compound	space group	case	theory	average volume per atom [Å³ per atom]	expt.
hexagonal ZrSiC2	P6_3mc	-1.2% (0001) biaxial strain	PET-OMAD-S+D3(BJ) (machine-learned potential)	13	-
trigonal ordered Ge0.625Si0.375	P3m1	-2.4% uniaxial deformation along [0001]	PBEsol	21	-
zinc blende HfN	-	-	PBE	15	HfN (Fm-3m): volume 11.53 Å³/atom (diffraction)
Al4P3As	Cm	-	MACE-MPA-0 (machine-learned potential)	21	-